Computed values

With PBEsol+D3, we obtain for Sr3PbF8 (Pm-3m) a formation enthalpy of -3.88 eV/atom.

Calculations on TiMoS4 (P-6m2) (+0.75% shear strain between [11-20] and [1-100]) with r2SCAN+D3(BJ) (remark: doubtful) yield a mean density of states in a window of roughly ±0.2 eV centred on EF of 0.145 states/eV per atom.

With PBE+D3(BJ), we obtain for AlB2As3 (P-3m1) a cell parameter a of 3.362 angstrom, a cell parameter along the c axis of 19.78 angstrom, a mass density of 4.689 g/cm^3, a mean NN distance of 2.082 angstrom, a minimum distance from Al to its nearest neighbors of 2.117 angstrom and a longest Al bond length in the first coordination shell of 2.117 angstrom.

With DFT-PBEsol, we obtain for Pt4GeSi3 (Pm) (+1% biaxial strain in the (010) plane, other dimensions held) a mean density of states in a window of roughly ±0.2 eV centred on EF of 0.240 states/eV per atom, a strain energy of 3.621 meV per atom and a mean in-plane stress (negative in compression) of 3.770 GPa.

Calculations on tetragonal HfN2Zr (P4/mmm, No. 123) ([110] axis strained uniaxially by -1.5%) with DFT (r2SCAN) yield a mean density of states in a window of roughly ±0.2 eV centred on EF of 0.307 states/eV per atom and a mean carrier speed at the Fermi energy of 10.16 10⁵ m/s.

Calculations on trigonal AlBN2 (P3m1, No. 156) with HSE06@PBE yield a calculated min. direct gap of 6.432 eV.

With DFT-PBE, we obtain for tetragonal AgNaSe (I4/mmm, No. 139) a mean atomic volume of 32.5 A^3/atom.

With SevenNet-l3i5 (machine-learned potential), we obtain for tetragonal CsLaO7Sb2 (P4/mmm, No. 123) a mean atomic volume of 16.4 A^3/atom.

With rigid-ion Morse (force field), we obtain for rhombohedral Mg2O6SiTi (R3, No. 146) ([0001] axis strained uniaxially by +2%) a strain energy of 3.246 meV per atom and a uniaxial stress (tension positive) of 5.266 GPa.

Calculations on cubic AlCu2Ni (Fm-3m, No. 225) with DFT-PBEsol yield a mean density of states in a window of roughly ±0.2 eV centred on EF of 0.410 states/eV per atom, a mean carrier speed at the Fermi energy of 7.933 10⁵ m/s, an elastic stiffness c11 of 166.5 GPa, an elastic stiffness c12 of 169.7 GPa and an elastic stiffness c44 of 129.0 GPa.

Calculations on hexagonal PbSiZn (P63/mmc, No. 194) with DFT-PBE yield a calculated Eg of 0.00 eV.

With HSE06@PBE, we obtain for a sheet of antimony triiodide (SbI3) (under an in-plane biaxial strain of -1.6%) an E_vac − E_VBM of 6.47 eV.

With CHGNet 0.3.0 (machine-learned potential), we obtain for NbMoGe2Si2 (F222) (-1.5% uniaxial strain along [100]) a mean atomic volume of 15.1 A^3/atom.

With DFT-PBE, we obtain for tetragonal AlGaN3Sc (I4mm, No. 107) a mean atomic volume of 10.0 A^3/atom.

Calculations on orthorhombic GaInTe2 (I222, No. 23) (biaxial ε∥ = -1%, (100) plane) with PET-OMat-S (machine-learned potential) yield a strain energy of 0.788 meV per atom and a mean in-plane stress (negative in compression) of -0.401 GPa.

Calculations on monoclinic N3Nb2Ta (C2/m, No. 12) (under 5 GPa pressure) with DFT-PBE yield a mean density of states in a window of roughly ±0.4 eV centred on EF of 0.377 states/eV per atom.

Calculations on trigonal Ag2CuSn (P3m1, No. 156) (under 2.5 GPa pressure) with vdW-DF-C09 (remark: doubtful) yield a mean carrier speed at the Fermi energy of 10.42 10⁵ m/s.

Calculations on rhombohedral Al3N7Sc2Y2 (R-3m, No. 166) (biaxial ε∥ = +1.2%, (0001) plane) with DFT-PBE yield an ε⊥ (normal to the (0001) plane) of -0.466 %.

Calculations on AlNi (R-3m) with DFT-PBEsol yield a mean density of states in a window of roughly ±0.2 eV centred on EF of 0.390 states/eV per atom and a mean carrier speed at the Fermi energy of 6.459 10⁵ m/s.

Calculations on orthorhombic NbO5Ta (Pmc21, No. 26) with DFT-PBE (remark: doubtful) yield a hole effective mass mh* harmonically averaged over directions of 5.164 mₑ.

With PET-OMat-S (machine-learned potential), we obtain for tetragonal BiPRu4 (P4mm, No. 99) a Voigt–Reuss–Hill shear modulus of 36.61 GPa, an E_Hill of 101.4 GPa, an elastic stiffness c11 of 189.9 GPa, an elastic stiffness c12 of 124.4 GPa, an elastic stiffness c13 of 131.3 GPa and an elastic stiffness c33 of 171.0 GPa.

Calculations on orthorhombic scandium tantalate (ScTaO4) (Cmc21, No. 36) (biaxial ε∥ = -0.8%, (100) plane) with DFT-PBE yield a cell parameter a of 3.770 angstrom, a lattice parameter b of 15.76 angstrom, a cell parameter along the c axis of 5.216 angstrom, a mass density of 6.211 g/cm^3, a mean NN distance of 1.966 angstrom and a minimum distance from O to its nearest neighbors of 1.849 angstrom.

With PET-OMat-S (machine-learned potential), we obtain for trigonal CGe3 (P3m1, No. 156) a mean atomic volume of 17.6 A^3/atom.

With DFT-PBEsol, we obtain for tetragonal InKTe2 (I4/mcm, No. 140) (using the TlInTe2 cell parameters) a calculated Eg of 0.85 eV.

With DFT-PBEsol, we obtain for GeSi7 (R3) (-1% biaxial strain in the (0001) plane) a strain energy of 2.159 meV per atom and a mean in-plane stress (negative in compression) of -1.871 GPa.

Calculations on tetragonal Al2GaInN4 (I-42m, No. 121) with PET-OMat-S (machine-learned potential) yield a mean atomic volume of 12.1 A^3/atom.

Calculations on cubic cadmium metavanadate (CdV2O6) (Fm-3m, No. 225) (under 20 GPa pressure) with DFT (LDA) yield a mean atomic volume of 10.2 A^3/atom. Experiment gives CdV2O6 (C2/m) at ambient pressure a volume of 12.01 Å³/atom (diffraction).

With SevenNet-l3i5 (machine-learned potential), we obtain for tetragonal CuS2Zn (P-4m2, No. 115) (biaxial ε∥ = +1%, (110) plane) a strain energy of 0.595 meV per atom and a mean in-plane stress (negative in compression) of 0.508 GPa.

With PW91, we obtain for tetragonal N2NbZr (P4/mmm, No. 123) ([100] axis strained uniaxially by +1.5%) a mean density of states in a window of roughly ±0.2 eV centred on EF of 0.468 states/eV per atom.

Calculations on tetragonal HfO8Si2Sn (I-4m2, No. 119) with MS2 yield a mean atomic volume of 10.6 A^3/atom.

With r2SCAN+rVV10, we obtain for hexagonal Cu2SSe (P-6m2, No. 187) a mean atomic volume of 15.6 A^3/atom.

With DFT-PBE, we obtain for SnSi7 (P-43m) (+1% biaxial strain in the (001) plane, other dimensions held) a mean NN distance of 2.431 angstrom, a minimum distance from Sn to its nearest neighbors of 2.562 angstrom and a longest Sn bond length in the first coordination shell of 2.562 angstrom.